{"compound": "(112̄0) FeCoNi surface", "space_group": "P3m1", "system": "3.7 Å thin film", "method": "GGA-PBEsol", "net magnetic moment μ [μB/atom]": 1.8}
{"compound": "β-gallium(II) telluride", "system": "2D sheet, 1 ML", "method": "PBE+D3+SOC", "computed band gap [eV]": 1.4, "observed": "GaTe (P63/mmc): smallest direct gap = 1.45 eV (film, optical transmission)"}
{"compound": "Pt₄O₄SeS₃", "space_group": "P3m1", "system": "2D sheet, 1 ML", "method": "rVV10", "ΔHf [eV atom⁻¹]": -0.3}
{"compound": "FeMn", "space_group": "Pm3̄m", "system": "nickel-for-manganese substitution (NiMn), Ni doping level: 12.5%", "method": "GGA-PBEsol", "unit-cell parameter a [Å]": 2.778, "average distance from the dopant site to its 8 nearest neighbors [Å]": 2.419, "volume change per atom [%]": 0.535}
{"compound": "PtAl₂ (platinum dialuminide)", "space_group": "I4/mmm", "system": "+1% biaxial strain in the (001) plane", "method": "GGA-PBEsol", "DOS near EF (about ±0.4 eV) [states/eV per atom]": 0.405}
{"compound": "YSc₂InN₄", "space_group": "I4/mmm", "system": "hafnium-for-scandium substitution (HfSc), 1 in every 8 substituted", "method": "r²SCAN", "unit-cell parameter a [Å]": 4.665, "c-axis lattice parameter [Å]": 9.258, "average distance from the dopant site to its 6 nearest neighbors [Å]": 2.275, "volume change per atom [%]": -0.019}
{"compound": "(0 1 0) InSn surface", "space_group": "C2/m", "system": "9.9 Å thin film", "method": "GGA-PBE", "remark": "doubtful: it includes the strain energy of another functional's geometry", "surface energy per unit area [J/m2]": 0.3}
{"compound": "WMoB₄", "space_group": "P6̄m2", "method": "PET-OMAD-S (machine-learned potential)", "bulk elastic modulus [GPa]": 300}